Task: estimate the r2SCAN meta-GGA result for Ni3V2O8 in Cmce.
Answer: polycrystalline shear modulus G 71.7 GPa, tensile modulus (isotropic) 185 GPa, ν_iso 0.289, elastic constant C11 233 GPa, elastic constant C12 98.0 GPa and elastic constant C13 96.0 GPa

Task: estimate the HSE06 with spin-orbit coupling result for spinel tin(IV) nitride (at the r2SCAN geometry).
Answer: calculated E_g 1.6 eV
Experimentally, it has a band gap of 1.6 eV (γ, spinel, direct, approximate).

Q: What does BEEF-vdW give for sodium beta-alumina (NaAl11O17)?
A: The elastic constant C33 is 253 GPa, the elastic constant C44 is 38.1 GPa and the elastic constant C66 is 93.0 GPa.
Experiment gives NaAl11O17 (P63/mmc) a C33 of 230 GPa (beta alumina, single crystal, optical interferometry), a C44 of 50 GPa (beta alumina, single crystal, inelastic neutron scattering) and a C66 of 108 GPa (beta alumina, single crystal, optical interferometry).

Task: estimate the LAK result for Heusler Co2VGa (remark: in its own antiferromagnetic order).
Answer: net magnetic moment μ 0.0 μB per atom
As measured, Co2VGa (Fm-3m) has a saturation moment per atom of 0.487 μB (L2_1).

Q: What does revPBE+D3 give for La4Ni3O10 in Cmce?
A: The cell length a is 5.378 Å, the lattice constant b is 27.865 Å and the unit-cell edge length c is 5.498 Å.
When it is measured, a = 5.413, b = 27.96, c = 5.462 Å (diffraction, on the paper's own axes).

Q: What does r²SCANh give for magnesium chromite in Fd-3m?
A: The volume is 10 Å^3/atom.
Measurements on MgCr2O4 (Fd-3m) find a volume of 10.33 Å³/atom (diffraction).

Q: What does PBE+D3 give for Na1 O6 Sc1 Se2 in Pnma?
A: The volume is 14 Å^3/atom.
As measured, it has a volume of 14.24 Å³/atom (298 K, diffraction).

Task: estimate the PBE0 result for barium nickel tetrafluoride in Cmc21.
Answer: ΔE_f -3.3 eV/atom

Task: estimate the HSE06 hybrid DFT result for Ge3 Ti5 in P63/mcm.
Answer: net magnetic moment μ 0.0 μB per atom

Q: What does vdW-DF2 give for tetragonal tungsten monoboride?
A: The polycrystalline shear modulus G is 169 GPa, the tensile modulus (isotropic) is 429 GPa, the ν_iso is 0.266, the elastic constant C11 is 493 GPa, the elastic constant C12 is 212 GPa and the elastic constant C13 is 216 GPa.
When WB (β, orthorhombic Bf CrB-type, Cmcm) is measured, the Young's modulus is 608 GPa.

Task: estimate the r²SCANh result for wurtzite magnesium telluride.
Answer: ΔE_f -1.1 eV/atom
As measured, MgTe (P63mc) has a formation enthalpy of -208 kJ/mol (powder, tabulated experimental enthalpy).

Task: estimate the BLYP result for In2 S6 Zn3 in P3m1.
Answer: ΔE_f -0.7 eV/atom

Task: estimate the r²SCAN+D4 result for cubic zirconium oxide in Fm-3m (remark: without LO-TO splitting).
Answer: highest-frequency Γ mode without LO–TO splitting 579 1/cm
In the lab, ZrO2 (monoclinic, P21/c) shows a highest zone-centre phonon of 757 cm⁻¹ (highest Raman-active mode, Raman spectroscopy).

Q: What does BLYP give for B20 iron monogermanide in P213?
A: The spin magnetic moment μ_S on the iron atom is 1.21 μ_B.
Experimentally, FeGe (P213) has an ordered moment of 1 μB (cubic B20, for Fe, quoted from earlier work).

Task: estimate the MS2 result for tetragonal trinickel phosphide.
Answer: spin magnetic moment μ_S on the nickel atom 0.00 μ_B

Task: estimate the HSE06+D3 result for Os in P63/mmc.
Answer: volume 13 Å^3/atom
Experiment gives it a volume of 13.98 Å³/atom (diffraction).